PBE+D3(BJ) run on VCl3 (R-3) finished: calculated energy band gap = 0.00 eV; vs measured: VCl3 (R-3): band gap 2.08 eV (film, 1 layer, 4.3 K, scanning tunnelling spectroscopy)
GW (G0W0@PBE) run on Si7Ge (P-43m) finished: calculated energy band gap = 0.86 eV
HSE06@PBE run on AlGaInN3 (P3m1) finished: calculated energy band gap = 1.94 eV
PBE0@PBE run on Ca2SiCO6 (R32) finished: calculated energy band gap = 6.37 eV
DFT (PBE) run on Nb2WMo2 (Fmm2), (010) surface, 4.6 Å film finished: calculated energy band gap = 0.00 eV
r²SCAN+rVV10 run on TaZr3Se8 (P2/m), sheet, 2-layer-thick film finished: calculated energy band gap = 0.00 eV
HSE06@PBE run on ordered Ge0.5Si0.5O2 (001) (P-421m), slab thickness = 16.7 Å finished: calculated energy band gap = 2.77 eV
HSE06@PBE run on ordered Hf0.75Zr0.25Se2 (P2/m) finished: calculated energy band gap = 0.92 eV
HSE06 hybrid DFT run on SiS2, (110) film, t ≈ 14 Å, outermost S atoms replaced with Se finished: calculated energy band gap = 3.10 eV
DFT-LDA run on CrZnTe2 (R-3m), (11-20) surface, 5.9 Å film (remark: not the ground state) finished: calculated energy band gap = 0.00 eV
HSE06@PBE run on CdTe, (110) film, t ≈ 9 Å, outermost Te atoms replaced with S finished: calculated energy band gap = 1.56 eV
DFT-LDA run on Ca4SiBr4 (P-43m) finished: calculated energy band gap = 0.44 eV
HSE06 hybrid DFT run on PtSnS2Se2 (Pm), sheet, 1 layer thick finished: calculated energy band gap = 1.67 eV
DFT (PBEsol) run on SnHf2S6 (C2/m) finished: calculated energy band gap = 0.64 eV
DFT (PBEsol) run on CdPt2CaSr (Imm2) finished: calculated energy band gap = 0.00 eV
DFT (PBE) run on ordered GeS0.5Se0.25Te0.25 (010) (Cm), slab thickness = 7.9 Å finished: calculated energy band gap = 0.81 eV